First-principles data

Formula; Symmetry; Case; Theory; Remark; Result; observed
GaIrHfMg; F-43m; -; MS0; -; energy of formation -0.57 eV per atom; -
PbK2SeTe; P21/m; -; PBEsol; -; volume 40.0 Å³ per atom; -
niggliite (SnPt); -; +0.75% biaxial strain in the (0001) plane; r2SCAN; -; volume 20.5 Å³ per atom; unstrained SnPt (P63/mmc): volume = 19.91 Å³/atom (diffraction)
chalcopyrite MgSiN2; I-42d; +2% biaxial strain in the (001) plane; PET-OMAD-S (machine-learned potential); -; volume 10.7 Å³ per atom; -
WLuN3; P21/m; -; PBEsol; -; volume 14.7 Å³ per atom; -
BaFeO3; Pm-3m; -1.5% biaxial strain in the (001) plane; LDA+U; -; net moment 0.80 μB per atom; unstrained BaFeO3 (cubic perovskite, Pm-3m): saturation moment per atom = 0.7 μB (powder, in a saturating field, magnetisation)
Mg3BeTeS3; R3m; -; LDA; -; theoretical band gap 1.74 eV; -
ordered ScTe1.75Se0.25; P1; -; r2SCAN; -; volume 30.3 Å³ per atom; -
Al3CoTi2; R-3m; at 8 GPa; SevenNet-l3i5 (machine-learned potential); -; lowest optical phonon at the zone centre (negative if imaginary) 62.35 cm⁻¹; -
Ru6WNbSi4; I4/mmm; at 2 GPa; r2SCAN; -; lowest optical phonon at the zone centre (negative if imaginary) 48.75 cm⁻¹; -
Cd2Hg3S3Se2; Imm2; +1.2% biaxial strain in the (001) plane; HSE06; -; volume 27.3 Å³ per atom; -
K2MnI5Br; I4mm; -; LDA; -; theoretical band gap 0.00 eV; -
KLiSe6At2; R3; -; PBEsol; doubtful; "mean electronic relative permittivity 9.022; long-wavelength refractive index (mean over directions) 3.004"; -
Sn3Ca2O8; C2/m; -2% uniaxial strain along [010]; DD-r2SCANH; -; theoretical smallest direct gap 6.176 eV; -
KAgBr2; P4/nmm; -; DD-r2SCANH; -; theoretical smallest direct gap 4.956 eV; -
LiAuCa; Imm2; -; HSE06; -; bulk modulus 38 GPa; -